Simulation summary

## monoclinic KCdVCl6 [Cc]
r2SCAN+U+rVV10 results
largest spin magnetic moment in an atom-centered sphere: 1.75 μB
total energy of the lowest non-AM ordering minus that of the lowest AM ordering: -0.6 meV per magnetic atom

## trigonal KMnAsCl6 [P312]
r2SCAN+U+rVV10 results
largest spin magnetic moment in an atom-centered sphere: 4.49 μB

## orthorhombic HfVAl [Imma]
r2SCAN meta-GGA results
largest spin magnetic moment in an atom-centered sphere: 1.72 μB
total energy of the lowest non-AM ordering minus that of the lowest AM ordering: -70 meV per magnetic atom

## orthorhombic Mg14NiMnO16 [Pmmm]
r2SCAN+U results
largest spin magnetic moment in an atom-centered sphere: 4.13 μB

## TiCoIn [Cmcm]
r2SCAN meta-GGA results
largest spin magnetic moment in an atom-centered sphere: 0.88 μB

## V3Ga2Al [Cmmm]
r2SCAN meta-GGA results
largest spin magnetic moment in an atom-centered sphere: 1.74 μB

## monoclinic Ac2TiVS6 [P21/c]
r2SCAN meta-GGA results
largest spin magnetic moment in an atom-centered sphere: 2.16 μB
average spin splitting in the highest 1 eV of occupied states: 0.020 eV
average spin splitting in the lowest 1 eV of unoccupied states: 0.019 eV
total energy of the lowest non-AM ordering minus that of the lowest AM ordering: 8.4 meV per magnetic atom

## tetragonal SrAcCrO4 [I4mm]
r2SCAN+U results
largest spin magnetic moment in an atom-centered sphere: 2.35 μB

## stannite-type Cu2FeSnSe4
r2SCAN meta-GGA results
largest spin magnetic moment in an atom-centered sphere: 3.29 μB

## orthorhombic ScHf2Co4Ge4 [Immm]
r2SCAN meta-GGA results
largest spin magnetic moment in an atom-centered sphere: 0.95 μB
total energy of the lowest non-AM ordering minus that of the lowest AM ordering: -0.5 meV per magnetic atom

## trigonal RbAgSbCl6 [P312]
r2SCAN+rVV10 results
largest spin magnetic moment in an atom-centered sphere: 0.19 μB

## K2MnZr2Te6 [C2/m]
r2SCAN+rVV10 results
largest spin magnetic moment in an atom-centered sphere: 4.44 μB

## La3Ti2O7 [Fmmm]
r2SCAN+U results
largest spin magnetic moment in an atom-centered sphere: 0.58 μB

## monoclinic NaUGeO5 [C2/c]
r2SCAN+U results
largest spin magnetic moment in an atom-centered sphere: 0.90 μB
average spin splitting in the highest 1 eV of occupied states: 0.000 eV
average spin splitting in the lowest 1 eV of unoccupied states: 0.028 eV
total energy of the lowest non-AM ordering minus that of the lowest AM ordering: -0.2 meV per magnetic atom

## YFeSi [P-62m]
r2SCAN meta-GGA results
largest spin magnetic moment in an atom-centered sphere: 2.86 μB

## tetragonal ScMnRh6 [P4/mmm]
r2SCAN meta-GGA results
largest spin magnetic moment in an atom-centered sphere: 3.76 μB

## tetragonal Rb3Mn2I2Br5 [I4/mmm]
r2SCAN+U+rVV10 results
largest spin magnetic moment in an atom-centered sphere: 4.52 μB

## triclinic ZnCoGe2O6 [P-1]
r2SCAN+U results
largest spin magnetic moment in an atom-centered sphere: 2.62 μB

## UGeS [P4/nmm]
r2SCAN meta-GGA results
largest spin magnetic moment in an atom-centered sphere: 2.21 μB
lab value: ordered moment 1.26 μB (for U, 4 K, neutron powder diffraction)

## trigonal Ti3VIn2C2 [P3m1]
r2SCAN meta-GGA results
largest spin magnetic moment in an atom-centered sphere: 0.58 μB

## orthorhombic V13Cr3 [Amm2]
r2SCAN meta-GGA results
largest spin magnetic moment in an atom-centered sphere: 1.71 μB

## orthorhombic Na2AgMnCl5 [Cmc21]
r2SCAN+U results
largest spin magnetic moment in an atom-centered sphere: 4.43 μB
total energy of the lowest non-AM ordering minus that of the lowest AM ordering: -0.3 meV per magnetic atom

## triclinic InCr5S8 [P1]
r2SCAN meta-GGA results
largest spin magnetic moment in an atom-centered sphere: 2.63 μB

## Y3IrO7 [Cmcm]
r2SCAN meta-GGA results
largest spin magnetic moment in an atom-centered sphere: 0.86 μB
total energy of the lowest non-AM ordering minus that of the lowest AM ordering: -4.0 meV per magnetic atom